DFT results

Crystal, Space group, Case, Method, Remark, Calculated bandgap [eV], measured
sperrylite (platinum diarsenide), -, -, TASK, -, 0.49, band gap 0.55 eV
BeCu2Cl4, #121, -, M06-SX, -, 4.40, -
Nb2Pt3, #71, -, DFT-HSE06, -, 0.00, -
(010) BaAgSbSe3 surface, #11, 4.2 Å slab, DFT-HSE06, -, 2.27, -
Hf2PtSe4Te2, #8, "2D form, 2-layer-thick film", SCAN, -, 0.35, -
(100) TiCoGeSi surface, #31, 7.6 Å slab, DFT-r2SCAN, -, 0.00, -
KIrF6 (potassium hexafluoroiridate(V)), #166, "(11-20) surface, 11.4 Å slab", DFT-PBEsol, -, 0.00, -
(11-20) CaY3 surface, #187, 3.6 Å slab, HISS, -, 0.00, -
Cu2HgSiTe4, Pmn21, -, r2SCAN0, -, 1.78, -
LaCoO3 (lanthanum cobalt oxide), #62, "(100) surface, 5.3 Å slab", DFT-r2SCAN, -, 0.67, "bulk LaCoO3 (rhombohedral distorted perovskite, R-3c): band gap 0.6 eV"
InGaZnO4 (IGZO), #8, -, HSE12, -, 3.47, "InGaZnO4 (R-3m): band gap 3.27 eV (powder, optical gap)"
RhSn, #194, -, DFT-HSE06, -, 0.00, -
Cu3Sn2Bi, P63/mmc, "(10-10) surface, 10.9 Å film", HISS, -, 0.00, -
(110) Zr4MnRh3 surface, #123, 9.1 Å slab, DFT-r2SCAN, -, 0.00, -
In2AlN3, I-4m2, "(100) surface, 8.4 Å film", HSE12, -, 1.88, -
Pd2Ni3GeSi3, Amm2, "(010) surface, 21.5 Å film", DFT-PBEsol, -, 0.00, -
CrBr2 (chromium dibromide), #136, -, HISS, -, 4.03, -
Ti2Te3, C2/m, "(100) surface, 12.0 Å film", DFT-HSE06, doubtful, 0.43, -
(100) SrMg2Sn2 surface, #129, 7.1 Å slab, DFT-HSE06, -, 0.38, -
ThNp3O4Se4, #107, -, DFT-PBEsol, doubtful, 0.00, -
(110) ScNi2Sb surface, #225, 8.7 Å slab, DFT-PBEsol, -, 0.00, -
LaSeS, #8, -, DFT-r2SCAN, -, 1.76, -
Rh2Cu3Ni3Pd4, I4/mmm, -, PBEsol+DMFT, -, 0.00, -
(10-10) Zr3O surface, #167, 8.1 Å slab, DFT-HSE06, -, 0.00, -